Zn2BeTe3 (P3_1, No. 144) by hybrid DFT (HSE06) -> calculated direct band gap 2.93 eV, calculated band gap with SOC 2.53 eV
CrRuO4 (I41md) by r2SCANh -> calculated direct band gap 0.75 eV, mass density 5.91 g/cm3, E_hull (compound itself excluded from the hull) -14 meV atom⁻¹
KDy2AlO5 (I4/mcm, No. 140) by DFT (r2SCAN) (remark: 4f levels left out) -> calculated direct band gap 4.32 eV
aluminium nitride (Pm-3n, No. 223) by DFT (r2SCAN) -> calculated direct band gap 3.01 eV [measured: AlN (F-43m): smallest direct gap = 5.93 eV (film, spectroscopic ellipsometry)]
zinc titanium nitride (R-3m, No. 166) by hybrid DFT (HSE06) -> calculated direct band gap 2.30 eV
NbWO4 (I4_1md, No. 109) by r2SCAN+U -> calculated direct band gap 1.01 eV
BaGe2NbN5 (P2_12_12_1, No. 19) by r2SCAN+rVV10 -> calculated direct band gap 2.97 eV
Ag3RhHfO5 (Pc) by r2SCAN+rVV10 -> calculated direct band gap 1.08 eV
Sr2Lu2O5 (P21/m) by DFT (r2SCAN) -> calculated direct band gap 3.03 eV
Fe4AlGeO8 (Cm) by hybrid DFT (HSE06) -> calculated direct band gap 1.08 eV
Ge3SiTe5 (P2_1/c, No. 14) by DFT (r2SCAN) -> calculated direct band gap 0.54 eV
Ca5GeP2 (P21/c) by DFT (r2SCAN) -> calculated direct band gap 1.02 eV
germanium(IV) nitride (R-3m, No. 166) by hybrid DFT (HSE06) -> calculated direct band gap 3.84 eV
Sb2SiSe5 (P-1, No. 2) by HSE06+D3 -> calculated direct band gap 2.07 eV, mass density 5.01 g/cm3
Na2CdSiO4 (I-42m) by hybrid DFT (HSE06) -> calculated direct band gap 4.50 eV
Zr3Sb2O10 (Pc) by hybrid DFT (HSE06) -> calculated direct band gap 3.12 eV, calculated band gap with SOC 2.80 eV
In2GaVO6 (P-6m2) by hybrid DFT (HSE06) -> calculated direct band gap 0.85 eV
Mg2Cr2S5 (C2/m, No. 12) by r2SCAN+rVV10 -> calculated direct band gap 1.71 eV
CuMn2WO6 (P1, No. 1) by r2SCAN+U+rVV10 -> calculated direct band gap 0.77 eV
Sb(BF4)F4 (Cmcm, No. 63) by r2SCAN+rVV10 -> calculated direct band gap 5.45 eV
silver(I) selenide (P4_2/m, No. 84), NSP calculation by hybrid DFT (HSE06) -> calculated direct band gap 2.56 eV, mass density 6.12 g/cm3 [measured: Ag2Se (α, orthorhombic, P212121): density = 8.24 g/cm³ (X-ray); Ag2Se (β, orthorhombic, P212121): band gap = 0.15 eV (bulk)]
Ca3CrO4 (Pmmm, No. 47) by hybrid DFT (HSE06) -> calculated direct band gap 2.68 eV, mass density 3.72 g/cm3, E_hull (compound itself excluded from the hull) 54 meV atom⁻¹
InZrTaN4 (Pnma) by DFT (r2SCAN) -> calculated direct band gap 1.58 eV
Nb2V4O9 (P3c1) by hybrid DFT (HSE06) -> calculated direct band gap 1.17 eV
SrSc12S19 (P63/mmc) by hybrid DFT (HSE06) -> calculated direct band gap 2.34 eV
luzonite-type InGa3As4 by hybrid DFT (HSE06) -> calculated direct band gap 1.00 eV, calculated band gap with SOC 0.88 eV [measured: In0.25Ga0.75As (alloy, F-43m): band gap = 1.18 eV (film, strained on GaAs, optical measurement)]
bismuth indate (Pbam, No. 55) by hybrid DFT (HSE06) -> calculated direct band gap 3.90 eV
Mg2Cd3S5 (Imm2, No. 44) by DFT (r2SCAN) -> calculated direct band gap 2.35 eV, calculated band gap with SOC 2.35 eV
SiOF2 (Ama2, No. 40) by hybrid DFT (HSE06) -> calculated direct band gap 8.70 eV
silicon dioxide (Ibam, No. 72) by hybrid DFT (HSE06) -> calculated direct band gap 7.82 eV [measured: SiO2 (P42/mnm): optical gap = 8.75 eV (single crystal, 290 K, optical absorption threshold)]
AgV2O5 (P-1, No. 2) by r2SCAN+U -> calculated direct band gap 1.04 eV
CaY2Te4 (P2/m) by hybrid DFT (HSE06) -> calculated direct band gap 1.22 eV